Calculated properties

Re3Te2Se2Br, sheet, +1% biaxial strain in its plane by DFT (PBE) → mean distance to the closest neighbouring atom 2.578 Å, vertical distance between the top and bottom atoms 8.326 Å, shortest center-to-vertex distance in the Br coordination polyhedron 2.531 Å, first-shell Br bond distance (max.) 2.531 Å
CaZrO3 in P3m1, -2% biaxial strain in the (0001) plane by HSE06@PBE → calculated E_gap 5.54 eV
Fe3Ga3N4Cl4 in Imm2, +2.4% biaxial strain in the (001) plane, other dimensions held by MACE-MPA-0 (machine-learned potential) → E(ε) − E(0) 9.877 meV atom⁻¹, half-trace of the in-plane stress tensor (compression negative) 4.096 GPa
W2MoReSe8 in P3m1, -0.75% biaxial strain in the (10-10) plane by PBE+D3(BJ) → mean atomic volume 19.3 Å^3/atom
BaAl2ZrO6 in R32 by DFT (PBEsol) → harmonic average of the effective mass of holes over crystal directions 1.038 m_0
ordered Zr0.25Ti0.75O2 in C222, +3% uniaxial strain along [001] by DFT (PBEsol) → first-shell Zr bond distance (max.) 2.103 Å, average lateral strain -1.259 %
NaLiAs2Se4 in Cm, +2% uniaxial strain along [010] by PET-OMAD-S (machine-learned potential) → mean atomic volume 22.6 Å^3/atom
A15 Mo3Pt in Pm-3n, -0.8% uniaxial strain along [111] by MACE-MPA-0 (machine-learned potential) → mean atomic volume 15.7 Å^3/atom; vs experiment: unstrained Mo3Pt (Pm-3n): volume 15.50 Å³/atom (diffraction)
ordered Ge0.75Si0.25 in P-4m2, -3% biaxial strain in the (100) plane, other dimensions held by GFN1-xTB (tight binding) → E(ε) − E(0) 24.82 meV atom⁻¹, half-trace of the in-plane stress tensor (compression negative) -5.910 GPa
hcp Mg in P63/mmc, at 1.5 GPa by DFT (PBE) → unit-cell parameter a 3.160 Å, unit cell dimension c 5.106 Å, density 1.828 g/cm3, mean distance to the closest neighbouring atom 3.138 Å, shortest center-to-vertex distance in the Mg coordination polyhedron 3.138 Å, first-shell Mg bond distance (max.) 3.160 Å; vs experiment: Mg (hcp, P63/mmc) at ambient pressure: a = 3.209, c = 5.209 Å, density 1.738 g/cm³ (293 K)
GaBN2 in R3m, at 5 GPa by DFT (PBEsol) → harmonic average of the effective mass of holes over crystal directions 0.595 m_0
Rh3Ge2Se2 in R-3m by r2SCAN meta-GGA (remark: without LO-TO splitting) → top zone-centre optical mode 310 cm^-1
TiNbB4 in P6/mmm by DFT (PBEsol) → formation energy -0.98 eV per atom
Tb2BiO2 in I4/mmm, -3% biaxial strain in the (100) plane by PET-OMat-S (machine-learned potential) → mean atomic volume 20.0 Å^3/atom
InCoAu2Sn2 in Immm by DFT (PBEsol) → DOS within ~0.2 eV of E_F 0.672 states/eV per atom, electron spin polarization in an energy window around E_F -41.85 %, largest local spin magnetic moment μ_spin 0.977 μ_B
Ta3Mo2CrN6 in P3m1, +1% biaxial strain in the (0001) plane by DFT (PBEsol) → unit-cell parameter a 2.878 Å, unit cell dimension c 16.81 Å, density 11.99 g/cm3, mean distance to the closest neighbouring atom 2.158 Å, shortest center-to-vertex distance in the Ta coordination polyhedron 2.189 Å, first-shell Ta bond distance (max.) 2.220 Å
In2Al2N3Sb in P3m1 by rev-vdW-DF2 → mean atomic volume 16.7 Å^3/atom
Hf2ZrTaO8 in Amm2, -4.5% uniaxial strain along [010], other dimensions held by DFT (PBEsol) → calculated E_gap 0.00 eV
CuCrV2O6 in C2 by r2SCAN meta-GGA → magnetic moment 0.59 Bohr magnetons per atom
Bi2S3 in R-3m, -2% uniaxial strain along [11-20] by PBE+D3(BJ) → unit cell dimension c 27.56 Å, density 6.768 g/cm3, mean distance to the closest neighbouring atom 2.767 Å, shortest center-to-vertex distance in the S coordination polyhedron 2.720 Å, first-shell S bond distance (max.) 2.962 Å, average lateral strain 0.650 %; vs experiment: unstrained Bi2S3 (bismuthinite, Pnma): density 6.81 g/cm³ (mineral, from specific gravity)
ZnSiO3 in Ibam by HSE03 → calculated E_gap 5.04 eV
ordered Au2In0.5Ga0.5 in C2 by DFT-LDA (remark: doubtful: it includes the strain energy of another functional's geometry) → formation energy -0.14 eV per atom
SnGe in P63/mmc by SevenNet-l3i5 (machine-learned potential) → mean atomic volume 25.1 Å^3/atom
GeBi2Sb2Te7 in P3m1 by DFT-LDA (remark: doubtful: the gap is so narrow that the bands may be inverted) → electron effective mass 0.10 m_0
GaAl3N4 in Cm, -1.5% biaxial strain in the (001) plane by HSE06@PBE → calculated lowest direct bandgap 4.999 eV; vs experiment: Al0.75Ga0.25N (alloy, wurtzite, P63mc): band gap 5.25 eV (film, 300 K, deep-UV photoluminescence)
stannite Cu2MnSnSe4 in I-42m, +3.6% shear strain between [001] and [100] by DFT (PBEsol) → calculated E_gap 0.00 eV; vs experiment: unstrained Cu2MnSnSe4 (kesterite, I-4): band gap 0.88 eV (direct)
Sn2GeSiO8 in Pmmm by DFT (PBE) → electron effective mass 0.20 m_0
YAlN2 in P3m1 by SevenNet-0 (machine-learned potential) → mean atomic volume 14.6 Å^3/atom
Li2TaNbO6 in I4mm, +0.75% biaxial strain in the (001) plane by HSE06@PBE → calculated E_gap 3.87 eV
cinnabar-type HgTe, at 0.5 GPa by PBE0@PBE → calculated lowest direct bandgap 1.753 eV; vs experiment: HgTe (zincblende, F-43m) at ambient pressure: band gap 0.0 eV (298 K, zero-gap, direct)
TaSSe in P6_3mc by DFT-LDA → mean atomic volume 19.6 Å^3/atom
SrMn2O3 in Cmmm by DFT (PBEsol) → magnetic moment 1.22 Bohr magnetons per atom